DFT results

When a Ga dopant on a Ge site (Ga_Ge) (site 2 of 2) in HfZrGe2O8 [I-4, tetragonal] (25% Ga-doped) is calculated with PBE0, the calculated energy of the lowest unoccupied state relative to the highest occupied state is 0.000 eV, the total magnetic moment per cell is 1 Bohr magnetons and the maximum local spin moment is 0.142 Bohr magnetons.
When a GaAl4N5(100) slab [C2/m, monoclinic] (slab thickness = 16.8 Å) is calculated with SevenNet-0 (machine-learned potential), the γ_surf is 3.6 J/m2.
We ran RPBE on the (0001) surface of hcp Ir [P63/mmc] (20.0 Å film) (remark: doubtful: it includes the strain energy of another functional's geometry) and found that its γ_surf is 1.9 J/m2.
When MgZn3S3Se [Cm, monoclinic] is calculated with PET-MAD-S 1.6 (machine-learned potential), the ΔE_f is -1.1 eV/atom.
We ran GGA-PBEsol on the neutral Li interstitial (Li_i) in β-molybdenum disilicide [P6_222, hexagonal] (Mo-rich limit, 27-atom supercell) (remark: doubtful) and found that its defect formation enthalpy ΔH_f is 4.9 eV.
When a Fe dopant on an In site (Fe_In) (site 2 of 5) in In5N2As3 [Cm, monoclinic] (1/15 substitution) is calculated with r²SCAN, the average DOS within approximately ±0.4 eV of the Fermi level is 0.180 states/eV per atom, the spin polarization ratio near the Fermi energy is -23.53 %, the total magnetic moment per cell is 4.473 Bohr magnetons and the maximum local spin moment is 3.484 Bohr magnetons.
We ran LDA on a calcium acetylide-II(010) slab [C2/c, monoclinic] (slab thickness = 6.1 Å) and found that its VBM depth below vacuum is 4.9 eV.
We ran LDA on LiGe2N3 [Cmc2_1, orthorhombic] and found that its calculated E_g is 3.1 eV. In experiments on it, the band gap is 4.16 eV.